First-principles data

GeS2 (space group P42/nmc), sheet, 1 layer by r2SCAN+rVV10 -> theoretical bandgap energy 1.83 eV [observed: bulk GeS2 (phase not stated): band gap = 3.4 eV]
In2Bi (11-20) surface (space group No. 187), film thickness 10.9 Å by PBEsol -> theoretical bandgap energy 0.00 eV
monoclinic ZrO2 by HSE06@PBE -> theoretical bandgap energy 5.57 eV [observed: band gap = 5.5 eV]
CaY2Te3Se (space group Pm) by revPBE -> theoretical bandgap energy 0.46 eV
In2Te5 (1 0 0) surface (space group No. 87), film thickness 12.0 Å by HSE06 -> theoretical bandgap energy 1.68 eV
Ga3PAs2 (1 0 0) surface (space group No. 44), film thickness 3.9 Å by HSE03 -> theoretical bandgap energy 2.16 eV
InSbSe3 (space group No. 160), two-dimensional (2D) nanosheet, 1-layer by HSE06@PBE -> theoretical bandgap energy 1.16 eV [observed: bulk InSbSe3 (α, orthorhombic): band gap = 1.1 eV]
Hf3Fe3PbGe2 (space group No. 189) by PBE -> theoretical bandgap energy 0.00 eV
InGaAlAs3 (0 1 0) surface (space group No. 8), film thickness 6.2 Å by PBEsol -> theoretical bandgap energy 0.29 eV
ordered AlP0.5As0.5 (11-20) surface (space group No. 160), film thickness 3.9 Å by HSE03 -> theoretical bandgap energy 2.61 eV
trirutile MgSb2O6 (1 0 0) surface, film thickness 7.0 Å by r2SCAN+D4 -> theoretical bandgap energy 2.37 eV [observed: bulk MgSb2O6 (P42/mnm): optical gap = 4.05 eV (the middle of three measurements from 3.86 to 4.3 eV, at an unstated temperature)]
GeSb2SeTe3 (space group R3m), sheet, 1 layer by rev-vdW-DF2 -> theoretical bandgap energy 0.27 eV
GaAl3O6 (space group R-3), (11-20) surface, 4.8 Å film by PBE -> theoretical bandgap energy 2.91 eV [observed: GaAl3O6 (alloy, R-3c): band gap = 7.88 eV (film, XPS energy-loss onset)]
CuAl3 (0 1 0) surface (space group No. 166), film thickness 4.2 Å by PBE -> theoretical bandgap energy 0.00 eV
HfTiGe2O8 (space group No. 119) by PBE -> theoretical bandgap energy 2.74 eV
phenacite-type Ge3N4 by SCAN -> theoretical bandgap energy 2.13 eV
Ni8SnGeSi6 (space group No. 38) by r2SCAN -> theoretical bandgap energy 0.00 eV
Li3Al2GaO6 (space group No. 157) by HSE06@PBE -> theoretical bandgap energy 3.04 eV
Na2HgO2 (space group No. 139) by PBE0@PBE -> theoretical bandgap energy 3.98 eV
LaGaAl, slab model of the (100) surface, ~13 Å thick, indexed on the ordered crystal's axes, outermost Al replaced by In by PBE -> theoretical bandgap energy 0.00 eV
PbSbAsO6 (space group No. 149) by HSE06 -> theoretical bandgap energy 3.15 eV
NiP (0 1 0) surface (space group No. 61), film thickness 3.4 Å by PBEsol -> theoretical bandgap energy 0.00 eV
ordered TaAs1.5P0.5 (0 1 0) surface (space group No. 8), film thickness 10.0 Å by HSEsol -> theoretical bandgap energy 0.00 eV
Sc3In2GaN6 (space group No. 146) by PBE0 -> theoretical bandgap energy 3.29 eV